Calculated properties

fluorinated MgO(111), with 13.1 bridging F per nm², after replacing 1.1 O per nm² by 2 F each, 0.92 nm² cell by r2SCAN+rVV10 (remark: a rebuilt layer, which a real surface needn't reach) -> initial mean Bader charge on lifted surface Mg with 1 bonds to added F 1.76 e, post-modification mean Bader charge, lifted surface Mg bonded to 1 added F 1.78 e, mean length of the intact back bonds to F before the modification (lifted surface Mg bonded to 1 F of the added atoms) 1.964 Å, mean length of the intact back bonds to F after the modification (lifted surface Mg bonded to 1 F of the added atoms) 1.954 Å
m-hafnia, interstitial boron (B_i), total spin moment of 0 μB in the +3 charge state and 1 μB in the +2 charge state, with a metastable structure in the +3 charge state by HISS (remark: one charge is never the lowest (negative U); from an extrapolated curve; such values missed their lab check) -> reorganization energy in charge state +2, from the optimized geometry of charge state +3 1.85 eV, Huang–Rhys factor in charge state +2, starting from the geometry of charge state +3 38
silicon carbide (P63mc), primary C recoil, primary knock-on atom with 4 bonds to Si on one of the crystallographically distinct 4H sites, supercell of 192 atoms at 0 K, launched in the [-0.03 -0.97 1 0.8] direction, 57° from head-on to a bonded atom, along a line missing the silicon atom 4.1 Å ahead by 1.6 Å by r2SCAN molecular dynamics -> maximum PKA displacement at a recoil energy of 11.9 eV 1.60 Å, maximum PKA displacement at a recoil energy of 14.3 eV 1.90 Å, maximum PKA displacement at a recoil energy of 17.2 eV 2.50 Å, maximum PKA displacement at a recoil energy of 20.6 eV 3.27 Å, maximum PKA displacement at a recoil energy of 22.6 eV 4.37 Å, maximum PKA displacement at a recoil energy of 24.8 eV 5.16 Å
amorphous phase of InGaZnO4 (3 K/ps quench), O atom (bonded to 1 In, 2 Ga and 1 Zn at 1.89 to 2.23 Å), defect-free, melt-quenched sample 3 by HSE06 on r2SCAN geometries (remark: such values missed their lab check; a learned potential made the glass) -> ¹⁷O NMR quadrupolar coupling parameter C_Q -3.00 MHz
bixbyite In2O3 (Ia-3), Sn on In's site next to a vacancy of In, charge -1, spin 1/2, on the In site with 6 O at a mean 2.18 Å and the In site with 6 O at a mean 2.19 Å, about C1 symmetry, nucleus: In with 6 O at 2.12 to 2.23 Å, 4.7 Å from the atom with the most spin by DD-PBE0 on HSE06 geometries (remark: this charge is never the stable one; the isotropic part lacks core polarization) -> Fermi contact hyperfine parameter a of ¹¹⁵In -18.9 MHz, b(¹¹⁵In) (A∥ = a + 2b) 1.00 MHz
diamond cubic Si (Fd-3m), C on Si's site next to a vacancy of Si, charge -1, spin 1/2, about Cs symmetry, nucleus: Si with 4 Si at 2.34 to 2.38 Å, 5.91 Å from the atom with the most spin, mean of 2 alike by DD-PBE0 on HSE06 geometries -> spin density integrated over the atom's Voronoi cell 0.025 electrons
amorphous SiO2 with 4.1 OH/nm², reaction [C2H3O2]* + AlMe3 → Me* + [C2H3O2]AlMe2 (AlMe3 = trimethylaluminium) at a full inhibitor layer of acetic acid (bound by AcOH + OH* → C2H3O2* + H2O; 3.4 per nm²), 1.45 nm² periodic slab, gas held at 10 Pa by transition-state theory on r2SCAN+rVV10 (remark: not checked against measurements; from a constrained structure, not a true saddle; one patch of a glass that a learned potential made; the slab has a lower form; with estimated vibrations) -> log10 of the site-normalized net reaction rate in s⁻¹ at 150 °C, with competing channels neglected -2.0, log10 of the site-normalized net reaction rate in s⁻¹ at 250 °C, with competing channels neglected -1.6, log10 of the site-normalized net reaction rate in s⁻¹ at 350 °C, with competing channels neglected -1.6
pyridine adsorbed on bare Ge(100), with buckled dimers (p(2×2)), associative (non-dissociative) adsorption at 0.78 nm⁻² by r2SCAN+rVV10 -> surface deformation energy 0.13 eV, E_def(adsorbate) 0.04 eV, interaction energy between the deformed adsorbate and the deformed surface -1.72 eV, non-local van der Waals contribution to the adsorption energy -0.30 eV
gallium(III) phosphide, fluorine at the phosphorus position (FP), defect charge +2, F in a relaxed off-site position, scattering by free carriers excluded, 1e20 defects per cm³ by PBEsol (partly with r2SCAN force constants) + T-matrix and Boltzmann transport (remark: the same calculation in r2SCAN missed its lab check on dopants that give free carriers) -> lattice thermal conductivity κ_L at 300 K in the mass-only approximation for defect scattering 93.9 W/(m K)
non-crystalline In-Ga oxide of metal composition In:Ga = 1:2, O atom (bonded to 2 In and 2 Ga; 3.38 Å from the defect) at an O vacancy (charge 0; the missing O was bonded to 1 In and 3 Ga; nearest metals In at 1.8 Å, Ga at 1.9 Å, Ga at 2.3 Å, Ga at 2.3 Å and Ga at 3.2 Å) by DFT (r2SCAN) (remark: not checked against measurements; a learned potential made the glass; with the core hole its sign may differ) -> initial-state O 1s core-level shift (CLS) from the mean O binding energy in the defect-free film 0.37 eV, initial-state O 1s core-level binding energy shift relative to the same atom in the defect-free structure 0.15 eV
orthorhombic PtSi (Pnma) by optB88-vdW//rev-vdW-DF2 in VASP -> formation enthalpy -0.59 eV atom⁻¹ [experiment: formation enthalpy -120 kJ/mol, or -0.62 eV/atom (298.15 K)]
individual ruthenium atom adsorbed on the (110) surface of copper under an equibiaxial compressive strain of 1.5% by r2SCAN+rVV10 -> distance to the closest Cu atom at the transition state for the easiest surface hop 2.42 Å, z_TS − z_top(clean) for the lowest-barrier hop 0.98 Å, Bader charge at the transition state for the most favourable hop -0.10 e, magnitude of the adatom's Hirshfeld spin moment at the transition state of the lowest-barrier hop 1.95 μB
gaseous NbCl5(NH3)⁺, doublet, cation of: amminepentachloroniobium by ωB97X-D3(BJ) -> highest Cl Hirshfeld spin population 0.50, spin population on the ammine ligand from Hirshfeld analysis 0.00
third transition state in the aqueous cleavage of the Si-O bond of Si(OH)3-OAl(OH)3⁻ (a cluster model of a silicate of Al) by HF, 3 further explicit waters, etchant at 1 mol/L, associative path; at this point: Si-O breaks by ωB97M-V/SMD//B3LYP-D4 -> Si–O(leaving group) Wiberg bond index 0.21, q_IAO(central Si) 1.94 e, IAO partial charge of the leaving oxygen atom -0.93 e
gas-phase reaction Hf(N(CH3)2)3Cp + SiH(NH2)3 → HfH(N(CH3)2)2Cp + Si(NH2)3(N(CH3)2), second reactant: a molecular model of a hydride on nitride; surface modeled: silicon nitride by PW6B95-D3(BJ)//ωB97X-D3(BJ) (remark: not checked against measurements) -> ΔH_r(T = 298 K) 18.2 kJ mol⁻¹
gaseous MoI4, name: molybdenum tetraiodide by ωB97M-V//ωB97X-D3(BJ) (remark: not checked against measurements; unsure, as CCSD(T) disagrees; probably a little low, as the bonds to iodine come out too short) -> negative-ion vertical detachment energy 3.61 eV